DFT results

Formula	Symmetry	Case	Functional	Volume [Å³/atom]	observed
C2 Ta1 Ti1	P4/mmm, #123	1:1 superlattice	SevenNet-0 (machine-learned potential)	10.8	-
Nb3Sb	Pm-3n	-	PET-OMat-S (machine-learned potential)	18.8	volume = 18.19 Å³/atom (diffraction)
L12 Ag3In	-	-	LDA	17.1	volume = 17.79 Å³/atom (diffraction)
zinc-blende aluminum arsenide	-	-	PBE	23.6	volume = 22.67 Å³/atom (diffraction)
ordered Ga0.5In0.5As	P-4m2, #115	-	GFN1-xTB (tight binding)	25.2	-
Mo1 Ru5	P-6m2, #187	-	LDA	13.5	-
half-Heusler TiPtGe	F-43m	at 3 GPa	PBEsol	17.0	-
MgZnO2	P-6m2	-2% uniaxial strain along [1-100]	PET-OMat-S (machine-learned potential)	11.6	-
Al2PSb	R3m	-	PBEsol	24.6	-
Al2 As2 Ga1 P1	P3m1, #156	-	LDA	21.5	-
rhombohedral barium titanium oxide	-	[0001] axis strained uniaxially by -1.5%	PET-MAD-S 1.6 (machine-learned potential)	12.9	unstrained BaTiO3 (R3m): volume = 12.83 Å³/atom (diffraction)
Cs3KBr4	Pm-3m	-	PET-OMAD-S (machine-learned potential)	44.2	-
Ag1 Mo3	P4/mmm, #123	-	PBEsol	15.7	-
C1 Mg1 Ni3	Pm-3m, #221	-2% (001) biaxial strain	LDA	10.2	-
Al1 Cu1 Rh1	F-43m, #216	-	SevenNet-0 (machine-learned potential)	15.4	-
rhombohedral perovskite potassium niobium oxide	-	-1.5% (0001) biaxial strain	LAK	13.1	unstrained KNbO3 (P4mm): volume = 12.98 Å³/atom (diffraction)
NaCl-type strontium sulphide	-	+4.5% (111) biaxial strain	PET-MAD-S 1.6+D3(BJ) (machine-learned potential)	28.5	unstrained SrS (Fm-3m): volume = 27.14 Å³/atom (diffraction)
As2 K4 Zn1	R-3m, #166	at 1 GPa	r2SCAN	34.5	As2 K4 Zn1 (R-3m) at ambient pressure: volume = 36.67 Å³/atom (293 K, diffraction)
antifluorite potassium telluride	-	-	PBEsol	44.3	volume = 45.15 Å³/atom (diffraction)
Ca3 N1 Sb1	Pm-3m, #221	[001] axis strained uniaxially by +3.6%	MACE-MPA-0 (machine-learned potential)	23.5	unstrained Ca3 N1 Sb1 (Pm-3m): volume = 22.87 Å³/atom (diffraction)
Cs2GeCl6 (cesium hexachlorogermanate)	Fm-3m, #225	-	PET-OMat-S (machine-learned potential)	33.0	volume = 29.56 Å³/atom (diffraction)
alpha-Ti	P63/mmc	-2.4% biaxial strain in the (0001) plane	PBEsol	16.3	unstrained Ti (P63/mmc): volume = 17.66 Å³/atom (diffraction)
wurtzite boron phosphide	-	-	LDA	11.4	BP (F-43m): volume = 11.68 Å³/atom (diffraction)
θ-tantalum mononitride	-	[1-100] axis strained uniaxially by +0.75%	PBEsol	10.7	unstrained TaN (P-6m2): volume = 10.78 Å³/atom (diffraction)
rock-salt potassium hydride	-	-	rSCAN	22.0	volume = 23.15 Å³/atom (diffraction)
cubic zinc(II) selenide	-	-	PET-OMat-S (machine-learned potential)	23.6	volume = 22.55 Å³/atom (diffraction)
Ir1 La1 Si3	I4mm, #107	-	r2SCAN	18.2	volume = 17.99 Å³/atom (diffraction)
Ge1 Pt1 Zr1	F-43m, #216	-	PET-OMAD-S (machine-learned potential)	19.2	Ge1 Pt1 Zr1 (Pnma): volume = 16.91 Å³/atom (295 K, diffraction)
Al3 N1 Sb2	I-4m2, #119	-	PBEsol	20.8	-
Be1 Se1 Te1 Zn1	P3m1, #156	+1.5% (0001) biaxial strain	PET-MAD-S 1.6 (machine-learned potential)	23.3	-
cubic perovskite CsCaF3	Pm-3m	-	PBEsol	18.2	-
fcc iridium	-	-	PBEsol	14.1	volume = 14.15 Å³/atom (diffraction)